Simulation summary

[r2SCAN] A15 Mo3Si (Pm-3n): ΔEf = -0.33 eV/atom [experimental value: formation enthalpy = -125.2 kJ/mol (298 K, combustion calorimetry)]
[HSE06] Sr2Sn2Bi (Cmmm) (remark: doubtful: it includes the strain energy of another functional's geometry): ΔEf = -0.64 eV/atom
[rVV10] Hf2ZrTaS8 (C2/m): ΔEf = -1.54 eV/atom
[HSE06] ZrCuAl (P-6m2) (remark: doubtful: it includes the strain energy of another functional's geometry): ΔEf = -0.42 eV/atom
[r2SCAN] Hf2ZrTiSe8 (P2/m) (remark: doubtful: it includes the strain energy of another functional's geometry): ΔEf = -1.48 eV/atom
[r2SCAN] Y6C2N (C2/m): ΔEf = -0.74 eV/atom
[HSE06] YRh3P (I4mm) (remark: doubtful: it includes the strain energy of another functional's geometry): ΔEf = -1.12 eV/atom
[HSE06] Ba3As (R-3m) (remark: doubtful: it includes the strain energy of another functional's geometry): ΔEf = -0.75 eV/atom
[PET-OMAD-S (machine-learned potential)] TiMoAlC (P63mc): ΔEf = -0.57 eV/atom
[PBEsol+D3(BJ)] AuSnSb2 (I-42d) (remark: doubtful: it includes the strain energy of another functional's geometry): ΔEf = 0.14 eV/atom
[r2SCAN+D3(BJ)] ScSb3Se4TeS (Pm): ΔEf = -0.67 eV/atom
[MS0] Ga2SnI6 (R3) (remark: doubtful: it includes the strain energy of another functional's geometry): ΔEf = -0.60 eV/atom